PBE predicts that GeSi$_3$O$_8$ (Cmmm, No. 65) (under biaxial strain of +2.4% in the (001) plane, other dimensions fixed) has a calculated smallest direct gap of 3.408 eV.
Experimentally, ZnGeN2 (Pna21) has a highest zone-centre phonon of 785.9 cm⁻¹ (single crystal, polarized micro-Raman). PBE gives ZnGeN$_2$ (R3m, No. 160) (remark: without LO-TO splitting) a highest zone-center phonon of 724 cm⁻¹.